| crystal | space group | system | measured | functional | remark | result |
|---|---|---|---|---|---|---|
| orthorhombic Rb4AuBr3 | Cmmm | - | - | GAM | - | B_0 13 GPa |
| cubic PbNbO3 | Pm-3m | - | - | r²SCAN-L | - | volume per atom 13.4 Å3/atom |
| tetragonal GeSi7 | P-4m2 | - | - | PBEsol0 | - | theoretical electronic band gap 1.73 eV |
| cubic Al2VAsO8 | F-43m | - | - | TASK | - | conduction-band effective mass 4.51 mₑ |
| chalcostibite CuSbS2 | - | uniaxially strained by -1.6% along [010] | CuSbS2 (Pnma): a = 6.016, b = 3.797, c = 14.499 Å (diffraction, on the paper's own axes); unstrained CuSbS2 (chalcostibite, Pnma): density = 4.95 g/cm³ | HSE06 | - | a-axis length 6.079 Å; lattice parameter b 3.746 Å; c 14.69 Å; crystal density 4.954 g cm⁻³; mean NN distance 2.347 Å; shortest Cu–X distance (X in the first shell) 2.316 Å |
| monoclinic Li2Mg2InGaO6 | C2 | - | - | SG4 | - | ε(0) 15.7 |
| tetragonal MoCr8 | I4/mmm | - | - | r2SCAN | - | lowest zone-centre optic mode frequency (negative when imaginary) 165.4 cm-1 |
| AlB3N3As | Cm | - | - | r2SCAN | - | average distance from the As site to its 3 nearest neighbors 2.003 Å |
| tetragonal Ge2SiC | P-4m2 | at a pressure of 12 GPa | - | HSE06 | - | density of states N(E) averaged over approximately E_F ± 0.2 eV 0.015 states/eV per atom |
| cubic Mn3Ga | Fm-3m | - | Mn3Ga (D0_3, Fm-3m): a = 5.91 Å (cubic, out-of-plane parameter, film on V (001)); Mn3Ga (tetragonal, I4/mmm): density = 7184 kg/m³ (300 K, from X-ray cell) | PBEsol | - | a-axis length 5.703 Å; crystal density 8.399 g cm⁻³; mean NN distance 2.469 Å |
| monoclinic Mg2Zn2S3Se | Pm | uniaxially strained by +1.6% along [010] | - | PBEsol | - | ε(0) 8.1 |
| cubic CaYCuAl | F-43m | - | - | PBEsol+SOC | - | density of states N(E) averaged over approximately E_F ± 0.2 eV 0.625 states/eV per atom; average Fermi velocity 4.534 10⁵ m/s |
| hexagonal MoVSe4 | P-6m2 | - | - | SCAN | - | largest local magnetic moment (spin contribution) 1.138 μB |
| tetragonal W4MoC4 | I4/m | - | - | SCAN+rVV10 | - | volume per atom 10.9 Å3/atom |
| tetragonal MgZnO2 | P-4m2 | (001) plane strained biaxially by -4.5% | - | rigid-ion Morse (force field) | - | strain energy 13.75 meV/atom; mean in-plane normal stress in the tension-positive convention -4.553 GPa |
| monoclinic K2YCoO4 | Pm | - | - | PBEsol | - | G_H 24.17 GPa; VRH Young's modulus 64.72 GPa; Γ-point frequency of the computational cell's topmost phonon branch 626.2 cm-1; largest local magnetic moment (spin contribution) 1.534 μB; Poisson's ratio (Hill) 0.339; polycrystalline longitudinal elastic wave velocity v_l 4.903 km s⁻¹ |
| AuInSn | R-3m | - | - | LDA | doubtful: it includes the strain energy of another functional's geometry | E_f -0.21 eV per atom |
| orthorhombic Ag3Al | Cmmm | same cell size and shape as Zn3Al | - | optPBE-vdW | without LO-TO splitting | highest phonon wavenumber at q = 0 (without LO–TO splitting) 265 cm-1 |
| tetragonal Hg4ZnS5 | I-4m2 | uniaxially strained by +1% along [100] | - | r²SCAN+D3(BJ) | - | theoretical lowest direct bandgap 0.184 eV |
| hexagonal V4C2SSe | P-6m2 | same cell size and shape as Ti4C2SSe | - | r2SCAN | - | density of states N(E) averaged over approximately E_F ± 0.2 eV 0.730 states/eV per atom |
| SnSi4Ge2C | Pm | +1% biaxial strain in the (001) plane | - | r2SCAN | - | volume per atom 19.8 Å3/atom |
| orthorhombic Cu2ZnSiSe2Te2 | Fmm2 | uniaxially strained by -1% along [001] | - | HISS | - | theoretical lowest direct bandgap 1.439 eV; strain energy 0.391 meV/atom; longitudinal stress in uniaxial tension (+) or compression (−) -0.520 GPa |
| TaMo2Mn | Immm | - | - | r2SCAN | - | crystal density 11.85 g cm⁻³; mean NN distance 2.671 Å; a-axis length 3.112 Å; lattice parameter b 4.366 Å; c 8.824 Å; average distance from the Mo site to its 14 nearest neighbors 2.869 Å |
| alpha-CdSO4 | Pmn2_1 | at a pressure of 8 GPa | - | PET-OMAD-S (machine-learned potential) | - | B_0 113 GPa |